DFT results

* RaZnCl2F2 [Cmc2_1]: TASK calculated E_g 6.21 eV
* RbPd2P2 [Cmcm]: r2SCAN, from the Fermi surface average Drude plasma frequency 3.38 eV
* (100) NaGaGeSe4 surface [I-4]: r2SCAN+rVV10 specific surface energy 0.53 J m⁻²
* ordered HgGe0.5Si0.5P2 [I-4]: HSE06 aa component of the lattice thermal conductivity tensor at 300 K (phonon Boltzmann equation, DFT-HSE06) 3.89 W/m·K, κ_L along b at 300 K (BTE, HSE06) 3.89 W/m·K, BTE-predicted c-direction phonon thermal conductivity κ_ph at 300 K in HSE06 3.14 W/m·K, cutoff MFP giving half of the total lattice thermal conductivity at 300 K by the BTE with the HSE06 hybrid functional 152.2 nm, average isotopically pure lattice thermal conductivity at 300 K (BTE, HSE06) 3.71 W/m·K, four-phonon scattering fraction for heat-carrying phonons at 300 K (BTE, HSE06) 23.7 %
* ordered W0.5Mo0.5SeS [Pm]: HSE06 calculated E_g 1.41 eV; vs expt.: W0.5Mo0.5SeS (alloy, P63/mmc): optical gap 1.74 eV (nanostructure, UV-Vis absorbance)
* ScHO [P6_3mc]: r2SCAN+rVV10 formation energy -2.32 eV/atom
* ZnGaAsS [R3m]: DD-RSH-CAM with spin-orbit coupling calculated E_g 1.80 eV
* CaCd2 [P63/mmc]: r²SCAN formation energy -0.37 eV/atom
* CaGd2ThAs4 [Cmmm]: r2SCAN+rVV10 total magnetic moment per atom 0.00 μ_B/atom
* rhombohedral KNbO3 [R3m], element: O: harmonic phonons in HSE06 (as a correction to r2SCAN's) minimum Γ-point optical mode frequency with the HSE06 hybrid functional (imaginary modes negative) 184 cm-1, highest zone-centre mode wavenumber from HSE06 neglecting LO/TO splitting 617 cm-1, minimum phonon frequency over cell-doubling q-points from HSE06 (negative values denote imaginary frequencies) 122 cm-1, largest imaginary phonon frequency (HSE06, given as negative, 0 if none) 0 cm-1, maximum phonon frequency (HSE06) 923 cm-1, mean phonon wavenumber at the HSE06 level 336 cm-1; vs expt.: highest zone-centre phonon 600 cm⁻¹ (A1(TO) frequency)
* MgV2SiO8 [I-42d]: r2SCAN+U mean atomic volume 21.4 Å³ per atom
* ordered Mg0.5Cd0.5SnP2 [I-4], wavelength: 470, thickness: 500, diameter: 20, bias: 1.2, gap: HSE06, bands: semilocal: a photodiode's simulation (drift-diffusion, with HSE06's gap and AMSET on r2SCAN's bands) photodiode quantum efficiency (QE) at 470 nm 100 %, saturation photocurrent per unit area 9762.3 A/cm²